Crystal & Space group & Case & Method & Remark & Result & measured \\
\hline
antifluorite dipotassium hexachlororhenate & - & +1.5% uniaxial deformation along [001] & r2SCAN & not the ground state & V/N 26.7 Å³/atom & unstrained K2ReCl6 (Fm-3m): volume = 26.64 Å³/atom (diffraction) \\
CdGe4Se5 & I4/mmm & - & PBEsol & - & V/N 21.7 Å³/atom & - \\
Mg6Te5Se & C2/m & -3.6% uniaxial strain along [010] & TASK & - & electron band mass 0.28 mₑ & - \\
Co2AgCu3Al2 & R3m & - & SevenNet-l3i5 (machine-learned potential) & - & Hill shear modulus 26.22 GPa; modulus of elasticity (Hill average) 73.47 GPa; c11 213.7 GPa; c12 95.74 GPa; c13 81.02 GPa; c33 176.4 GPa & - \\
ZnNiO2 & Pmmm & - & HSE06 & - & V/N 9.4 Å³/atom & - \\
MgAu₂CoC & P4/mmm & - & SevenNet-l3i5 (machine-learned potential) & without LO-TO splitting & top zone-centre optical mode 890 cm⁻¹ & - \\
InAlSe₃ & Cmc2₁ & +3% biaxial strain parallel to (010) & PET-OMAD-S+D3(BJ) (machine-learned potential) & - & V/N 24.9 Å³/atom & - \\
VMn₂Ge & P4/mmm & under biaxial strain of +2.4% in the (100) plane, other dimensions fixed & OFR2 & doubtful & net magnetic moment μ 0.25 μB per atom & - \\
ordered In₀.₅Al₀.₂₅Ga₀.₂₅P₀.₅As₀.₅ & Cmm2 & - & B3LYP & - & computed bandgap energy 1.76 eV & - \\
RhCoRu₂Ni₂ & Cm & at 4 gigapascals & MACE-MPA-0 (machine-learned potential) & - & V/N 12.4 Å³/atom & - \\
SrMnSeO₆ & P312 & - & LDA & - & computed bandgap energy 0.38 eV & - \\
Ba₂YFe₃O₈ & P4/mmm & - & PBEsol & - & net magnetic moment μ 0.78 μB per atom & - \\